Calculated properties

According to PET-MAD-S 1.6 (machine-learned potential), orthorhombic SiO₂ [Ima2] (+0.8% biaxial strain in the (001) plane) has an atomic volume of 18.1 Å^3/atom. In experiments on unstrained SiO2 (P3221), the volume is 13.03 Å³/atom (diffraction).
At the GGA-PBE level, CaF2-type NiSi₂ shows an atomic volume of 13.5 Å^3/atom. In the lab, NiSi2 (Fm-3m) shows a volume of 13.17 Å³/atom (diffraction).